Computed values

When Rb2Li2CaZnSe4 (space group C222, no. 21) is calculated with PBEsol+D3(BJ), the V/N is 25.0 Å^3/atom.
We ran rMS-RPBEl on B20-type MnGe (under 15 GPa pressure) and found that its D(E) averaged from about 0.2 eV below to about 0.2 eV above E_F is 0.364 states/eV per atom, its spin polarization ratio near the Fermi energy is -32.15 % and its maximum local spin moment is 2.188 μ_B. Experimentally, MnGe (B20, P213) at ambient pressure has an ordered moment of 1.81 μB (for Mn, neutron powder diffraction).
We ran HISS+SOC on β-AuSe (remark: doubtful) and found that its computed energy band gap is 0.45 eV. As measured, it has a band gap of 0.7 eV (β, bulk).
We ran r²SCAN on Ti6PdIn (space group Pm-3, no. 200) and found that its D(E) averaged from about 0.2 eV below to about 0.2 eV above E_F is 1.142 states/eV per atom.
When In4AlAs2Sb3 (space group Cm) is calculated with MACE-MPA-0+D3(BJ) (machine-learned potential), the G_Hill is 19.04 GPa, the VRH Young's modulus is 50.74 GPa, the maximum phonon frequency at Γ (simulation cell) is 307.0 cm^-1, the VRH Poisson's ratio is 0.332, the empirically estimated Vickers hardness is 2.875 GPa and the polycrystalline longitudinal elastic wave velocity v_l is 3.747 km/s.
When Pb4CdS3Se2 (space group I4mm, no. 107) is calculated with r²SCAN, the V/N is 26.7 Å^3/atom.
When Ba2SrO3 (space group Cmcm, no. 63) is calculated with mBEEF (remark: doubtful), the hole effective mass m_h* harmonically averaged over directions is 0.959 m₀.
We ran TM on CaMgTe2 (space group P4/mmm, no. 123) and found that its V/N is 29.0 Å^3/atom.
We ran MS0 on ordered Zr0.5Ti0.5NiGe2 (space group P4mm, no. 99) and found that its V/N is 15.1 Å^3/atom.
When BaSr2O3 (space group Immm) is calculated with GGA-PBEsol, the CBM effective mass is 0.59 m₀.
We ran HSE on Hf2NbC3 (space group C2/m, no. 12) and found that its D(E) averaged from about 0.4 eV below to about 0.4 eV above E_F is 0.201 states/eV per atom.
When Mg3Hf2ZrIr3Al3 (space group Imm2, no. 44) is calculated with DFT-LDA (remark: doubtful: it includes the strain energy of another functional's geometry), the formation enthalpy is -0.64 eV/atom.
When TiO2-II (space group Pbcn) (-0.5% biaxial strain in the (001) plane) is calculated with r²SCAN, the lattice parameter a is 4.523 Å, the lattice parameter b is 5.486 Å, the lattice parameter c is 4.914 Å, the crystal density is 4.350 g/cm^3, the average nearest-neighbour interatomic distance is 1.868 Å and the minimum first-shell coordination distance d_min of Ti is 1.868 Å. In experiments on TiO2 (Pbcn), a = 4.531, b = 5.501, c = 4.906 Å (powder, on the paper's own axes). In experiments on unstrained TiO2 (srilankite, Pbcn), the density is 4.37 g/cm³.
When ordered Hg0.2Cd0.8S0.2Te0.8 (space group R3m, no. 160) (+1.6% biaxial strain parallel to (0001), zero out-of-plane strain) is calculated with r²SCANh, the computed minimum vertical band gap is 0.761 eV.
When orthorhombic MgSiN2 (uniaxial strain ε = +1.2% along [100]) is calculated with GGA-PBEsol, the computed minimum vertical band gap is 4.405 eV. Experiment gives MgSiN2 (Pna21) a smallest direct gap of 6.35 eV (film, optical transmittance).
When TaPt2S3Se3 (space group Cm, no. 8) is calculated with mBEEF (remark: doubtful: it includes the strain energy of another functional's geometry), the formation enthalpy is -0.47 eV/atom.
We ran PET-OMat-S (machine-learned potential) on Cu2ThSb2 (space group P-3m1, no. 164) and found that its stiffness matrix element C44 is 9.39 GPa and its VRH Poisson's ratio is 0.362.
We ran GGA-PBEsol on Ca2SrBr6 (space group P-62m, no. 189) and found that its wavenumber of the lowest-lying optical phonon at the Brillouin zone centre (negative if imaginary) is -67.55 cm^-1.
We ran MACE-MPA-0 (machine-learned potential) on HfPtSi (space group P-62m, no. 189) and found that its G_Hill is 72.07 GPa, its VRH Young's modulus is 192.0 GPa, its relative energy E_rel (reference: F-43m structure) is -18.96 meV/atom, its VRH Poisson's ratio is 0.332, its polycrystalline longitudinal elastic wave velocity v_l is 4.576 km/s and its polycrystalline shear wave velocity is 2.295 km/s.
We ran HSEsol+SOC on RbCd4P2As (space group R-3m, no. 166) and found that its computed energy band gap is 0.35 eV.
We ran r²SCAN on NiFe5 (space group P2/m, no. 10) and found that its formation enthalpy is 0.04 eV/atom.
When BaTa2As2O11 (space group R-3m, no. 166) (+1.2% biaxial strain parallel to (11-20)) is calculated with r²SCAN, the E_strained − E_unstrained is 2.036 meV/atom and the average in-plane normal stress (+ tensile, − compressive) is 1.723 GPa.
We ran GGA-PBEsol on Ti6Mn3TlSn2 (space group Cmmm, no. 65) and found that its D(E) averaged from about 0.4 eV below to about 0.4 eV above E_F is 0.819 states/eV per atom, its G_Hill is 41.05 GPa, its VRH Young's modulus is 111.2 GPa, its VRH Poisson's ratio is 0.354, its polycrystalline longitudinal elastic wave velocity v_l is 4.841 km/s and its polycrystalline shear wave velocity is 2.300 km/s.
We ran PET-OMat-S (machine-learned potential) on Ba2ScTaO6 (space group Fm-3m) (on the lattice of Ba2FeTaO6) (remark: without LO-TO splitting) and found that its highest Γ-point phonon frequency is 825 cm^-1.
We ran PET-OMat-S (machine-learned potential) on hexagonal Co3N (-2.25% biaxial strain parallel to (11-20)) and found that its wavenumber of the lowest-lying optical phonon at the Brillouin zone centre (negative if imaginary) is 138.4 cm^-1.
When Ca4Zn (space group I4/mmm, no. 139) is calculated with vdW-DF3-opt1, the D(E) averaged from about 0.4 eV below to about 0.4 eV above E_F is 1.016 states/eV per atom.
When ordered IrPTe0.5S0.5 (space group P21, no. 4) is calculated with DFT-LDA, the V/N is 16.6 Å^3/atom.
We ran GGA-PBEsol on HfNbRuZn (space group I4/mmm, no. 139) and found that its V/N is 16.3 Å^3/atom.
When B2 TiCu (lattice parameters set to TiRu values) is calculated with WC, the net spin moment is 0.44 μB/atom.
When Sc2Se2Te (space group Immm, no. 71) is calculated with PBEsol on HSE06 bands + spin-orbit coupling, the directionally averaged electron mobility at room temperature is 56.36 cm2/V·s and the hole mobility at room temperature averaged over x, y and z is 200.8 cm2/V·s.
We ran HSE12s on ordered Hf0.5Zr0.5GeO4 (space group I-4, no. 82) and found that its computed minimum vertical band gap is 6.482 eV.
We ran sX-LDA on Ba2InO3Cl (space group P4/nmm, no. 129) and found that its computed minimum vertical band gap is 3.824 eV.